Formula & Space group & Case & Method & Theoretical band gap [eV] & experimental value \\
\hline
Au$_2$In & P6$_3$/mmc, no. 194 & at a pressure of 10 GPa & r2SCAN meta-GGA & 0.00 & - \\
Pb$_3$HfSn$_2$O$_9$ & P4/mmm, no. 123 & at a pressure of 10 GPa & r2SCAN meta-GGA & 3.01 & - \\
Ga$_2$AlP$_2$Sb & P3m1, no. 156 & lattice fixed to that of Ga$_2$AlAs$_2$Sb & MS2 & 0.00 & - \\
HfTa$_2$Fe & P4/mmm, no. 123 & - & r2SCAN meta-GGA & 0.00 & - \\
cubic perovskite lanthanum aluminum oxide & - & - & GGA-PBEsol & 3.42 & LaAlO3 (perovskite, R-3c): band gap = 5.6 eV \\
CuAgB$_2$H$_8$ & P3m1, no. 156 & - & r²SCANh & 3.67 & - \\
ZrSSe & - & sheet & HSE06 hybrid DFT & 1.30 & - \\
ordered In$_{0.75}$Al$_{0.25}$N & Pmm2, no. 25 & - & LAK & 0.80 & - \\
PdNi$_3$Ag$_2$Sn$_2$ & Pm, no. 6 & +1.5% (010) biaxial strain, out-of-plane dimension fixed & revTPSS & 0.00 & - \\
TaWMo$_2$ & P2/m, no. 10 & +2% isotropic strain within the (001) plane & GGA-PBEsol & 0.00 & - \\
CoCl3 & P3212 & - & r²SCAN+rVV10 & 1.59 & - \\
ordered Sn$_{0.5}$Si$_{0.5}$O$_2$ & Cmmm, no. 65 & - & GW (G₀W₀@PBE) & 4.19 & - \\
Ba2RuTaO6 & Fm-3m & - & TPSS & 0.00 & - \\
silver(I) selenide & Cmcm, no. 63 & input space group Pnma, No. 62 & DFT-LDA & 0.22 & Ag2Se (P212121): band gap = 0.08 eV (293 K) \\
AlBN2 & P-6m2 & at 4 GPa & rVV10 & 2.06 & - \\
Ta$_4$N$_5$ & I4/m, no. 87 & -2% isotropic strain within the (110) plane & GGA-PBE & 0.00 & - \\
CdGe$_2$SiTe$_5$ & P3m1, no. 156 & -2.4% isotropic strain within the (0001) plane & GGA-PBE & 0.00 & - \\
SnZrWS$_6$ & P3m1, no. 156 & lattice fixed to that of SnZrWSe$_6$ & r²SCAN+rVV10 & 0.00 & - \\
CaCu5-type lanthanum pentanickel & - & - & DFT-LDA & 0.00 & band gap = 0 eV (Haucke compound, a metal, no gap) \\
CuSnO2 & P4mm & +1.5% uniaxial strain along [001] & PBE+D3(BJ) & 0.00 & - \\
GaAlO$_3$ & Imma, no. 74 & - & HSE06@PBE & 3.81 & GaAlO3 (alloy, R-3c): band gap = 6.45 eV (film, XPS energy-loss onset) \\
ZrPtS$_4$ & P2/m, no. 10 & - & LDA (VWN) & 0.48 & - \\
CuAu-ordered Al$_{0.5}$Ga$_{0.5}$As & - & +1.5% isotropic strain within the (110) plane & GW (G₀W₀@LDA) & 1.05 & - \\
ordered HfGe$_{0.5}$Si$_{0.5}$O$_4$ & Pmmm, no. 47 & - & DFT-LDA & 1.03 & - \\